First-principles data

purple plague (AuAl2) (Fm-3m) was studied in PET-MAD-S 1.6 (machine-learned potential), where its volume equals 18.3 Å^3/atom. When AuAl2 (Fm-3m) is measured, the volume is 18.00 Å³/atom (diffraction). ordered Al1.5Ga1.5N2As (No. 38) was studied in DFT-PBEsol, where its volume equals 14.8 Å^3/atom. NaAsTe2 (No. 127) (at 1.5 GPa) was studied in PET-OMat-S (machine-learned potential), where its volume equals 25.7 Å^3/atom. Within Stillinger-Weber (force field), 4H-ZnS (P63mc) is found to have a volume of 19.8 Å^3/atom. When it is measured, the volume is 19.81 Å³/atom (4-layer polytype, diffraction). Within DFT-PBEsol, TiBa2Te4 (No. 139) is found to have a volume of 34.5 Å^3/atom. ordered Ta0.5Nb0.5Sb (No. 44) was studied in SevenNet-0+D3(BJ) (machine-learned potential) (remark: doubtful: it relaxed to a cell whose proportions differ from the given one's by over 8%), where its volume equals 20.5 Å^3/atom. Within SevenNet-l3i5 (machine-learned potential), OsK2Cl5Br (No. 107) is found to have a volume of 28.7 Å^3/atom. Within DFT-PBEsol, ordered Ta0.5Nb0.5Ge2 (No. 22) is found to have a volume of 15.9 Å^3/atom. TaO2F (P42/mmc) (-2.4% biaxial strain in the (100) plane) was studied in DFT (LDA), where its volume equals 13.9 Å^3/atom. Within PET-OMat-S (machine-learned potential), Pt2MoSi3 (No. 26) is found to have a volume of 15.0 Å^3/atom. Experiment gives it a volume of 14.57 Å³/atom (293 K, diffraction). ordered SnSi1.5Ge0.5C2 (No. 160) (at 3 GPa) was studied in optB88-vdW, where its volume equals 14.7 Å^3/atom. Within SevenNet-0 (machine-learned potential), ordered K0.5Na0.5GaO2 (No. 1) is found to have a volume of 11.8 Å^3/atom. Within DFT-PBE, ordered Ta1.5Nb0.5CN (No. 156) is found to have a volume of 13.7 Å^3/atom. SnGe4C (No. 5) was studied in optB88-vdW, where its volume equals 21.9 Å^3/atom. PdCoMn2 (No. 123) (uniaxial [001] strain of +2%) was studied in DFT-PBEsol, where its volume equals 12.9 Å^3/atom. NaCl-type hafnium carbide was studied in DFT-r2SCAN, where its volume equals 12.4 Å^3/atom. Within DFT-PBE, LaCeH6 (R-3m) is found to have a volume of 10.4 Å^3/atom. Within PBEsol+D3, cubic perovskite BiAlO3 (No. 221) (at 5 GPa) is found to have a volume of 10.3 Å^3/atom. Within PBE+D3(BJ), alpha-magnesium chloride (at 1 GPa) is found to have a volume of 21.2 Å^3/atom. Experiment gives MgCl2 (R-3m) at ambient pressure a volume of 21.88 Å³/atom (diffraction). Within r2SCAN+D3(BJ)-ATM, ordered Sn0.25Ge0.25Si0.5O2 (No. 6) is found to have a volume of 9.1 Å^3/atom. Within SevenNet-l3i5 (machine-learned potential), Hf2CN (No. 10) is found to have a volume of 12.1 Å^3/atom. PdNi2 (P-3m1) (-1% uniaxial strain along [0001]) was studied in MEAM (force field), where its volume equals 12.4 Å^3/atom. Within DFT-PBEsol, rock-salt AgCl (Fm-3m) is found to have a volume of 20.2 Å^3/atom. In experiments on it, the volume is 21.33 Å³/atom (diffraction). Within GFN1-xTB (tight binding), ordered Ge0.625Si0.375 (No. 156) (at 2 GPa) is found to have a volume of 22.8 Å^3/atom. Within DFT-PBEsol, zinc-blende iron(II) oxide (No. 216) (remark: not the ground state) is found to have a volume of 11.7 Å^3/atom. In the lab, FeO (R-3m) shows a volume of 10.04 Å³/atom (12 K, diffraction). ordered W0.8Mo0.2 (No. 139) was studied in DFT-PBE, where its volume equals 16.1 Å^3/atom. In4B2P3Sb2As (No. 8) was studied in vdW-DF-cx, where its volume equals 21.8 Å^3/atom. Within EAM (force field), AlCu (No. 221) is found to have a volume of 14.0 Å^3/atom. As measured, AlCu (C2/m) has a volume of 14.03 Å³/atom (diffraction). Within PET-OMAD-S (machine-learned potential), NbTaCN (No. 123) is found to have a volume of 10.7 Å^3/atom. FeB-type TiSi (Pnma) (+1% uniaxial strain along [010]) was studied in DFT-PBEsol, where its volume equals 14.6 Å^3/atom. Within PET-OMAD-S+D3(BJ) (machine-learned potential), ordered InSe0.25S0.75 (No. 6) is found to have a volume of 22.1 Å^3/atom. Within GFN1-xTB (tight binding), VW3S8 (No. 25) (uniaxial [100] strain of -1.6%) is found to have a volume of 16.3 Å^3/atom.